compound; symmetry; theory; remark; calculated band gap Eg [eV]; experiment
CuAu-ordered GaCuS2; -; HSE06; -; 1.74; GaCuS2 (chalcopyrite, I-42d): band gap = 2.38 eV (298 K)
AgPd3Li4; #187; r2SCAN; -; 0.00; -
UBa2O2Br2F4; #139; HSE06; -; 3.78; -
KGe3P3; #26; HSE06; -; 1.80; -
PtLi2H6; #225; G0W0 with spin-orbit coupling; -; 4.93; -
chalcopyrite CdSiP2; -; HSE06; -; 1.98; band gap = 2.2 eV (chalcopyrite, 298 K)
Li4AuH3; R-3m; vdW-DF3-opt2; -; 0.00; -
Cu3CdSeI3; P-3m1; HSE06; -; 2.08; -
TiMgN2; #187; HSE06; -; 0.73; -
Sc3Rh2Ir; P-3m1; r2SCAN; -; 0.00; -
MnP-type RuAs; -; PBEsol; -; 0.00; -
Bi2MgTe4; R-3m; HSE06; -; 1.02; -
PdBiTe; #156; r2SCAN+rVV10; -; 0.00; PdBiTe (C2): band gap = 0 eV (a metal, no gap)
CaGeP2S6; #4; HSE06; -; 2.99; -
SmCuZnAs2; P3m1; r2SCAN; 4f levels left out; 0.06; -
Bi2ZnK4; #166; HSE06; -; 1.00; -
Al4BeV2Si; #25; PBE; -; 0.00; -
KIBr2Cl2; Fmmm; G0W0 with spin-orbit coupling; -; 3.11; -
SnAs2S; #11; HSE06; -; 0.46; -
Zn2SeS; Cmmm; HSE06; -; 2.89; -
VK3O4; #31; HSE06; -; 5.36; -
URh2O6; #162; HSE06; -; 2.52; -
GaCsF4; #123; HSE06; -; 7.83; -
BaRaSi; #62; HSE06; -; 0.42; -
NiAs-type BaO; #194; r2SCAN; -; 2.90; BaO (Fm-3m): band gap = 3.9 eV
VLiK2O4; #82; QSGW; -; 8.01; -
Zn2LiBO4; #31; DD-r2SCANH with spin-orbit coupling; -; 6.42; -
alpha-TiNBr; #59; rev-vdW-DF2; -; 0.58; -
Th7YC; #160; r2SCAN; -; 0.00; -
DyOBr; #129; r2SCAN+D4; 4f levels left out; 4.97; optical gap = 5.41 eV (tetragonal layered, DyOCl-type, powder, diffuse reflectance spectroscopy)
BiSF; #62; HSE06; -; 1.98; -
NaAgIn4Bi; P4/mmm; r2SCAN+rVV10; -; 0.00; -